PET-OMat-S+D3(BJ) (machine-learned potential) run on rutile-type ZrO2, (100) biaxial strain, ε = +1.2% finished: cell volume per atom = 13.0 A^3/atom; vs experimental value: unstrained ZrO2 (P21/c): volume 11.70 Å³/atom (diffraction)
EAM (force field) run on cubic Ta [Fm-3m, No. 225] finished: cell volume per atom = 17.7 A^3/atom; vs experimental value: Ta (P-421m): volume 18.44 Å³/atom (295 K, diffraction)
DFT (PBE) run on rock-salt TiN [Fm-3m, No. 225], +1% [111] uniaxial strain finished: cell volume per atom = 9.6 A^3/atom; vs experimental value: unstrained TiN (Fm-3m): volume 9.51 Å³/atom (diffraction)
PET-OMat-S (machine-learned potential) run on rutile TiO2, +2% [100] uniaxial strain finished: cell volume per atom = 10.8 A^3/atom; vs experimental value: unstrained TiO2 (P42/mnm): volume 10.39 Å³/atom (300 K, diffraction)